Calculated properties

r2SCAN gives Ca2LaO6Ta in #4 a formation energy of -3.5 eV per atom.
r2SCAN predicts that MgPt7 in #225 has a formation energy of -0.4 eV per atom. Experimentally, it has a formation enthalpy of -211.2 kJ/mol (powder, 298 K, solution calorimetry in liquid tin).
r2SCAN predicts that AgCa4In12 in #229 has a formation energy of -0.4 eV per atom.
r2SCAN predicts that Nb6NiRh in Pm-3 has a formation energy of -0.2 eV per atom.
r2SCAN gives AgGaSe4Zn2 in #121 a formation energy of -0.7 eV per atom.
r2SCAN predicts that BeMgO2 in #122 has a formation energy of -2.8 eV per atom.
r2SCAN+rVV10 predicts that AlS6Y3 in #36 has a formation energy of -2.1 eV per atom.
r2SCAN predicts that B12Ce in #225 has a formation energy of -0.3 eV per atom.